Within DFT (PBEsol), rock salt aluminium nitride (under 6 GPa) is found to have an average electron effective mass of 0.40 mₑ.

Within vdW-DF2, RuVSi (F-43m) (remark: doubtful: it includes the strain energy of another functional's geometry) is found to have a formation energy per atom of -0.2 eV per atom.

Within PET-OMAD-S (machine-learned potential), PbSi3C2Ge2 (P3m1) is found to have a formation energy per atom of 0.2 eV per atom.

Within r2SCAN meta-GGA, Ru3Pt2 (I4/mmm) (at the lattice parameters of Pt2Ni3) is found to have an electronic density of states near the Fermi level (within about 0.2 eV) of 0.997 states/eV per atom.

Within PET-MAD-S 1.6 (machine-learned potential), ordered KTa0.5Nb0.5O3 (P4/mmm) (ε_biax = -0.5% in the (110) plane) (remark: without LO-TO splitting) is found to have an ω_max(Γ) of 745 cm⁻¹.

Within MACE-MPA-0 (machine-learned potential), bismuth orthotantalate (Cmmm) (P2/m starting geometry) is found to have a formation energy per atom of -2.3 eV per atom.

ordered W0.5Mo0.5N (P-6m2) was studied in rSCAN, where its theoretical band gap equals 0.0 eV.

Within RPBE, ordered Cd0.25Zn0.75Te (Cm) is found to have a V/N of 32 Å³/atom.

Within DFT (PBEsol), rock salt lanthanum mononitride (Fm-3m) (ε_[001] = -2.4%, uniaxial) is found to have a density ρ of 7.095 g cm⁻³, an average nearest-neighbor distance ⟨dNN⟩ of 2.561 angstrom, a shortest N–neighbor distance in the first coordination shell of 2.561 angstrom, a maximum first-shell bond length around nitrogen of 2.643 angstrom and a ⟨ε⊥⟩ of 0.732 %. In experiments on unstrained LaN (cubic, Fm-3m), the density is 6.9 g/cm³ (theoretical).

Heusler AlRu2Nb was studied in DFT (PBE), where its a equals 6.184 angstrom, its density ρ equals 9.046 g cm⁻³ and its average nearest-neighbor distance ⟨dNN⟩ equals 2.678 angstrom. In experiments on it, a = 6.135 Å (diffraction).

Within RPBE, Ga2Au (Fm-3m) is found to have a theoretical band gap of 0.0 eV. As measured, Ga2Au (Fm-3m) has a band gap of 0 eV (CaF2 type, a metal, no gap).

Sn6Mn6Hf (P6/mmm) (ε_[0001] = -0.75%, uniaxial) was studied in DFT (PBEsol), where its V/N equals 17 Å³/atom.

IrLaGe (I4_1md) (ε_[001] = +1.6%, uniaxial) was studied in DFT (PBEsol), where its electronic density of states near the Fermi level (within about 0.2 eV) equals 0.576 states/eV per atom, its energy relative to the unstrained structure equals 1.859 meV/atom and its uniaxial stress (tension positive) equals 1.210 GPa.

SrGa2 (P6/mmm) was studied in TPSS, where its V/N equals 26 Å³/atom.

ordered Sn0.2Ge0.4Si0.4 (R3m) was studied in PET-OMat-S (machine-learned potential), where its incompressibility equals 60 GPa.

Within r2SCAN+D3(BJ), Cu3AuO2 (R-3m) (under 2.5 GPa) is found to have a theoretical Eg (direct) of 0.775 eV.